hybrid DFT (HSE06) gives Hf4AuN2S (space group P-6m2) a volume of 15.0 Å³ per atom. mBEEF gives CaAl2Si2-type BaCd2As2 (space group P-3m1) a volume of 27.9 Å³ per atom. DFT (r2SCAN) gives CuCoPd2As2 (space group P-4m2) a volume of 14.4 Å³ per atom. r2SCAN+D3(BJ) gives beryllium selenide (BeSe) (space group P4/nmm) a volume of 18.5 Å³ per atom. hybrid DFT (HSE06) predicts that Al5P2AsSb2 (space group R3m) ((0001) biaxial strain, ε = -3%) has a volume of 23.2 Å³ per atom. DFT-PBEsol gives AlNbPt2 (space group P4/mmm) a volume of 15.0 Å³ per atom. DFT (r2SCAN) gives ZrRuNiAl (space group F-43m) a volume of 14.8 Å³ per atom. MS2 gives ordered Si0.5Ge0.5 (space group Pmma) a volume of 21.4 Å³ per atom. DFT (r2SCAN) predicts that Be2CdSe3 (space group Cc) has a volume of 20.5 Å³ per atom. N12 gives BaCu (space group Cmcm) a volume of 32.5 Å³ per atom. PET-OMAD-S (machine-learned potential) predicts that SrZrSi2O7 (space group C2) has a volume of 12.9 Å³ per atom. Experimentally, SrZrSi2O7 (P21/c) has a volume of 13.28 Å³/atom (295 K, diffraction). DFT (LDA) gives InPS3 (space group Immm) a volume of 21.2 Å³ per atom. DFT (r2SCAN) gives Li2GeSe3 (space group Imm2) ((001) biaxial strain, ε = -1%) a volume of 23.4 Å³ per atom. MS1 gives KLiCdS2 (space group P3m1) a volume of 23.7 Å³ per atom. DFT (r2SCAN) gives EuMnSbF (space group Pmmn) (at 1.5 GPa) a volume of 20.8 Å³ per atom. Measurements on EuMnSbF (P4/nmm) at ambient pressure find a volume of 21.93 Å³/atom (293 K, diffraction). DFT-PBEsol predicts that PdSbAs (space group Pmn21) ((001) biaxial strain, ε = +1.6%) has a volume of 21.3 Å³ per atom. DFT (LDA) gives HfSiO4 (space group I41/amd) a volume of 10.3 Å³ per atom. In experiments on it, the volume is 10.73 Å³/atom (diffraction). DFT (r2SCAN) gives CaZnIn (space group I4/mmm) a volume of 25.0 Å³ per atom. DFT-PBEsol predicts that KIF2 (space group P63/mmc) has a volume of 25.6 Å³ per atom. PET-MAD-S 1.6+D3(BJ) (machine-learned potential) gives magnesium nitride (Mg3N2) (space group R-3c) a volume of 11.8 Å³ per atom. DFT (r2SCAN) gives Fr4CuBr3 (space group Cmmm) a volume of 52.2 Å³ per atom. r2SCAN+D3(BJ)-ATM gives HfZr4TiN6 (space group P4mm) a volume of 11.6 Å³ per atom. rVV10 gives NiAs-type titanium monoselenide a volume of 17.9 Å³ per atom. When it is measured, the volume is 17.06 Å³/atom (diffraction). r2SCAN+D3(BJ) gives RbK2AgO2 (space group I4/mmm) a volume of 22.5 Å³ per atom. r2SCAN+D4 gives Rb2CdF2Cl2 (space group I4/mmm) a volume of 23.5 Å³ per atom. DFT (r2SCAN) predicts that Zr3Ru2NiGa3 (space group P-62m) has a volume of 16.4 Å³ per atom. r2SCAN+D4 gives Te2O3F2 (space group P-1) ((001) biaxial strain, ε = +2%) a volume of 14.9 Å³ per atom. hybrid DFT (HSE06) predicts that PdPtCl6 (space group R-3) has a volume of 21.9 Å³ per atom. DFT-PBEsol predicts that Pt10GaSn (space group P-1) has a volume of 15.3 Å³ per atom. SG4 gives rock-salt hafnium carbide (space group Fm-3m) ((111) biaxial strain, ε = +2%) a volume of 12.5 Å³ per atom. SevenNet-l3i5 (machine-learned potential) gives D019 Ni3Sn a volume of 12.9 Å³ per atom. In experiments on it, the volume is 12.89 Å³/atom (diffraction). DFT-PBEsol predicts that ordered Ta0.25Nb0.75 (space group Cmcm) has a volume of 17.5 Å³ per atom.